First-principles data

## rock-salt magnesium selenide (Fm-3m)
PBEsol results
mean atomic volume: 20.2 Å³/atom

## Li₂RbSb (Amm2)
LMBJ results
remark: doubtful
directional harmonic mean hole mass ⟨1/m_h*⟩⁻¹: 0.497 m_e

## ordered Rb₀.₅Li₀.₅I (Cmcm)
HSE06 results
B_0: 12 GPa

## C₂F₆O₃ (P-1), P = 4.5 GPa
rVV10 results
remark: without LO-TO splitting
top zone-centre optical mode: 1212 cm^-1

## S₂Se₄Sn₂Ti (P-3m1), +3% isotropic strain within the (0001) plane
HSE06+D3(BJ) results
computed E_gap: 0.69 eV

## AgCu2GaO4 (I-42m)
r2SCAN results
net magnetization: 0.25 μB/atom

## SiTi₂ (I4/mcm)
r2SCAN results
mean atomic volume: 15.4 Å³/atom

## Al₂SiTi (I4/mmm)
HISS+SOC results
electronic DOS in a window of about ±0.2 eV centered on the Fermi energy: 0.314 states/eV per atom
average v_F: 4.770 10⁵ m/s

## Ba₃Fe₂O₉Pb (P-3m1)
r2SCAN+rVV10 results
remark: not the ground state
electronic DOS in a window of about ±0.4 eV centered on the Fermi energy: 0.106 states/eV per atom
spin polarization around the Fermi energy: 78.55 %
max. atomic spin moment m_s: 3.363 μB

## RuSiY₂ (Amm2)
r2SCAN results
mean atomic volume: 21.9 Å³/atom

## VB₂ (vanadium diboride) (R-3m)
LDA (VWN) results
electronic DOS in a window of about ±0.2 eV centered on the Fermi energy: 0.198 states/eV per atom

## MAX-phase CGaMo₂
LAK results
electronic DOS in a window of about ±0.2 eV centered on the Fermi energy: 0.515 states/eV per atom

## AlSb (aluminum antimonide), -3.6% biaxial strain parallel to (001), zero out-of-plane strain
HSE06 results
minimum optical phonon frequency ω_min at the Γ point (imaginary modes negative): 344.8 cm^-1

## Ag2GaBSSe3 (P1), -1% biaxial strain in the (001) plane
DD-RSH-CAM results
computed minimum direct band gap: 2.540 eV

## Sc2HfAlC (P4/mmm)
HISS+SOC results
computed E_gap: 0.00 eV

## AlB2-type calcium disilicide, P = 2.5 GPa
r2SCAN results
minimum optical phonon frequency ω_min at the Γ point (imaginary modes negative): -32.64 cm^-1

## TiGaSi (Cmcm)
r2SCAN results
longest Si–X distance (X = first-shell neighbor): 3.167 Å

## CGa₄O₄ (Cmc2₁)
SevenNet-0+D3(BJ) (machine-learned potential) results
E_f: -1.35 eV atom⁻¹

## ordered Sn₀.₃₇₅Si₀.₁₂₅Ge₀.₅ (Amm2)
r2SCAN+rVV10+SOC results
E_f: 0.10 eV atom⁻¹

## C₃Hf₄N (Cmmm)
MACE-MPA-0 (machine-learned potential) results
remark: without LO-TO splitting
top zone-centre optical mode: 677 cm^-1

## MoSi₆Ta₂ (C222)
mBEEF results
remark: doubtful: it includes the strain energy of another functional's geometry
E_f: -0.35 eV atom⁻¹

## MgPb₂S₄Sn (P2/m), ε_[100] = -1.2%, uniaxial
SCAN results
mean atomic volume: 23.5 Å³/atom

## ordered Cd₀.₆Zn₀.₄S (R3m)
HSE06 results
computed minimum direct band gap: 2.301 eV

## AlCoRu (Cmcm), +0.8% isotropic strain within the (001) plane
r2SCAN results
minimum optical phonon frequency ω_min at the Γ point (imaginary modes negative): 36.52 cm^-1

## Bi₂PbS₄ (R-3m)
r2SCAN+rVV10 results
mean atomic volume: 26.1 Å³/atom
measured: Bi2PbS4 (Pnma): volume = 25.03 Å³/atom (diffraction)

## Sn3Si4C3 (R3m), +3% biaxial strain in the (0001) plane
r2SCAN results
ε_zz (z normal to the (0001) plane): -1.079 %

## MgOSrTe (P6₃mc)
HISS results
θ_D from elastic constants: 278.7 K

## AgSe (C2/m)
LDA results
remark: doubtful: it relaxed to a cell whose proportions differ from the given one's by over 8%
mean atomic volume: 19.4 Å³/atom

## NiSiTa (P-62m), using the ZrNiSi cell parameters
r2SCAN results
electronic DOS in a window of about ±0.2 eV centered on the Fermi energy: 0.803 states/eV per atom

## C54 titanium disilicide, +0.8% isotropic strain within the (100) plane
r2SCAN results
electron-phonon coupling strength λ: 0.311
mean free path of electrons at room temperature: 11.33 nm

## KN₃ (potassium azide) (R-3m)
PBEsol results
B_0: 18 GPa
measured: KN3 (I4/mcm): bulk modulus = 18.6 GPa

## Al₂Ru₅ (R-3m)
HSE06 results
remark: doubtful
mean atomic volume: 13.9 Å³/atom